First-principles data

Within r2SCAN, Heusler ScPt2Al is found to have a computed band gap of 0.00 eV. orthorhombic ordered Hg0.5Zn0.5Se (Pmc21, no. 26) was studied in revPBE0, where its computed band gap equals 1.64 eV. orthorhombic MgCo2AsP (Fmm2, no. 42) (I4mm ordering) was studied in HSE06, where its computed band gap equals 0.00 eV. Within HSE06, tetragonal MgSc3Ni2 (P4/mmm, no. 123) is found to have a computed band gap of 0.00 eV. Within r2SCAN, monoclinic HfScCu2Si2 (P21/m, no. 11) (-1.2% isotropic strain within the (100) plane) is found to have a computed band gap of 0.00 eV. Within vdW-DF2, orthorhombic GdCu2 (Imma, no. 74) (+3% isotropic strain within the (001) plane) is found to have a computed band gap of 0.00 eV. Sc2VPO8 (Amm2) was studied in HSE06, where its computed band gap equals 4.72 eV. Experiment gives ScV0.5P0.5O4 (alloy, I41/amd) a band gap of 3.46 eV (295 K, diffuse reflectance). tetragonal Mn5Fe2Ni7 (P4/mmm, no. 123) was studied in r2SCAN, where its computed band gap equals 0.00 eV. Sn3Cu2AgS8 (R-3m) was studied in MS-B86bl, where its computed band gap equals 0.00 eV. monoclinic LaFeC2 (Cc, no. 9) was studied in PBEsol+DMFT, where its computed band gap equals 0.00 eV. Within HISS, orthorhombic V4CoNi3Si4 (Pmm2, no. 25) is found to have a computed band gap of 0.00 eV. In2SnS (Cm) was studied in HSE06, where its computed band gap equals 0.00 eV.